r2SCAN meta-GGA run on Cs4SiS4 in P42/nmc finished: E_form = -1.37 eV per atom
r2SCAN meta-GGA run on Ra6Ca7H26 in C2/m finished: E_form = -0.54 eV per atom
r2SCAN meta-GGA run on Sr2BaBr6 in P-31m finished: E_form = -2.41 eV per atom
r2SCAN meta-GGA run on Pd5Mn in P-62m finished: E_form = -0.23 eV per atom
r2SCAN meta-GGA run on fluorite-type SrCl2 in Fm-3m finished: E_form = -2.85 eV per atom [measured: formation enthalpy -828.4 kJ/mol (298 K)]
r2SCAN meta-GGA run on ZrNi4As2 in P42/mnm finished: E_form = -0.57 eV per atom
r2SCAN+rVV10 run on zinc-blende CdS in F-43m finished: E_form = -0.79 eV per atom [measured: formation enthalpy -148 kJ/mol, or -0.765 eV per atom (give or take 0.022, at 298 K, by oxide melt solution calorimetry)]
r2SCAN meta-GGA run on Ni3Fe7 in C2/m, no spin finished: E_form = 0.62 eV per atom
r2SCAN meta-GGA run on AlCo4Fe in C2/m finished: E_form = -0.20 eV per atom
r2SCAN+rVV10 run on ZrSeS in P21/m finished: E_form = -1.68 eV per atom
r2SCAN meta-GGA run on α-SrCN2 finished: E_form = -0.98 eV per atom [measured: SrCN2 (phase not stated): formation enthalpy -72.5 kcal/mol (298 K)]
r2SCAN+rVV10 run on In2Hg3Te6 in C2 finished: E_form = -0.30 eV per atom
r2SCAN meta-GGA run on Al3Si2P3 in R3m finished: E_form = -0.39 eV per atom
r2SCAN meta-GGA run on FeCoAl2 in P4/mmm finished: E_form = -0.35 eV per atom
r2SCAN+rVV10 run on SnOsTh2 in P21/m finished: E_form = -0.52 eV per atom
r2SCAN meta-GGA run on Al4Co2Mn in I4/mmm finished: E_form = -0.41 eV per atom
r2SCAN meta-GGA run on TiGa3N4 in Pm-3m finished: E_form = -0.48 eV per atom
r2SCAN meta-GGA run on Mg2BaO3 in C2/m finished: E_form = -2.69 eV per atom
r2SCAN meta-GGA run on Rh2NiSr2 in Cmce finished: E_form = -0.20 eV per atom
r2SCAN meta-GGA run on V3Te4 in C2/m finished: E_form = -0.59 eV per atom
HSE06 hybrid DFT run on InAgSiS4 in I-4 finished: E_form = -0.64 eV per atom
r2SCAN+U run on LiNi2GaO4 in Cmmm finished: E_form = -1.75 eV per atom
HSE06 hybrid DFT run on CaSb2O6 in Pbcn finished: E_form = -1.77 eV per atom
r2SCAN+rVV10 run on NdGa3(BO3)4 in R3 finished: E_form = -2.64 eV per atom
r2SCAN meta-GGA run on perovskite CrYO3 finished: E_form = -3.21 eV per atom
r2SCAN meta-GGA run on Gd3(BO3)S3 in P-1 finished: E_form = -2.83 eV per atom
HSE06 hybrid DFT run on CaB2C6 in Fmm2 finished: E_form = -0.17 eV per atom
r2SCAN meta-GGA run on Na2Sr(SO4)2 in R-3m finished: E_form = -2.16 eV per atom
r2SCAN+U run on Fe5CrP6O24 in R3 finished: E_form = -2.20 eV per atom
r2SCAN meta-GGA run on Ta2AgLaO7 in I-4m2 finished: E_form = -2.88 eV per atom
r2SCAN meta-GGA run on Ti6Li2O13 in C2/m finished: E_form = -3.19 eV per atom
DFT (PBEsol) run on Ni2ZnO4 in I41/a finished: E_form = -1.03 eV per atom